DFT results

1. beta-TaNO: AM05 calculated smallest direct gap 2.077 eV [experimental value: smallest direct gap = 2.67 eV (powder, optical)]
2. orthorhombic HfZrSi₂O₈ (space group Amm2): PBE+D3(BJ) lattice constant a 3.629 Å, lattice constant b 6.020 Å, lattice constant c 12.20 Å, density 5.655 g/cm³, mean distance to the nearest neighbour 1.865 Å, shortest distance from O to its first shell of neighbours 1.719 Å
3. tetragonal Pb₃Zr₂S₇ (space group I4/mmm): PET-OMat-S (machine-learned potential) energy of formation -0.86 eV per atom
4. Li2PtIn (space group F-43m): PBE volume 16.3 Å³ per atom
5. W, (110)-plane biaxial strain: -1.5%: SevenNet-l3i5 (machine-learned potential) energy relative to the unstrained cell 9.233 meV/atom, mean in-plane stress, positive in tension -6.217 GPa
6. tetragonal BaTiO₃ (space group P4mm), (100)-plane biaxial strain: -0.5%: r2SCAN lowest optical phonon at the zone centre (negative if imaginary) -151.8 cm⁻¹, mean electronic relative permittivity 5.495, long-wavelength refractive index (mean over directions) 2.344 [experimental value: unstrained BaTiO3 (P4mm): electronic permittivity = 5.76 (square of refractive index); unstrained BaTiO3 (perovskite, P4mm): refractive index = 2.4]
7. Sn₂Ge₂SeTe₃, 2D sheet, +1.6% in-plane biaxial strain: rev-vdW-DF2 (remark: doubtful) electron affinity 3.88 eV
8. CrPb2O5 (space group C2/m): PBEsol lowest optical phonon at the zone centre (negative if imaginary) 31.86 cm⁻¹, mean electronic relative permittivity 5.462, long-wavelength refractive index (mean over directions) 2.337 [experimental value: refractive index = 2.38 (phoenicochroite, single crystal, at 589 nm, middle principal value)]
9. orthorhombic Mn₂FePtNi₁₂ (space group Pmmm), (010)-plane biaxial strain: -2%: PBEsol (remark: doubtful) net moment 1.01 μB per atom
10. Sc5N4P (space group I4/m), +2.25% biaxial strain in the (001) plane: PET-MAD-S 1.6 (machine-learned potential) volume 13.2 Å³ per atom
11. monoclinic Ti₃IrSi₄ (space group Pm), uniaxial [001] strain of -2%: PET-OMat-S (machine-learned potential) volume 14.4 Å³ per atom
12. In4Se3S (space group P3m1): PET-OMAD-S+D3(BJ) (machine-learned potential) shear modulus (Hill average) 19.00 GPa, Young's modulus (Hill average) 48.76 GPa, elastic constant C11 71.83 GPa, elastic constant C12 29.51 GPa, elastic constant C13 20.45 GPa, elastic constant C33 56.73 GPa
13. anhydrite (CaSO4) (space group Cmcm), -1.6% uniaxial strain along [100]: MACE-MPA-0 (machine-learned potential) volume 13.0 Å³ per atom [experimental value: unstrained CaSO4 (Cmcm): volume = 12.72 Å³/atom (diffraction)]
14. rhombohedral GdGa₃O₆ (space group R3): PBE density 6.872 g/cm³, mean distance to the nearest neighbour 1.991 Å, lattice constant a 5.275 Å, lattice constant c 13.91 Å, mean distance from the Gd site to its 6 nearest neighbours 2.344 Å
15. SnGe3O8 (space group Cmmm), -1.5% uniaxial strain along [001]: PBE mean electron mass 0.20 electron masses
16. PtPb (space group P63/mmc), -1% biaxial strain in the (10-10) plane: PBE volume 22.8 Å³ per atom [experimental value: unstrained PtPb (P63/mmc): volume = 21.49 Å³/atom (diffraction)]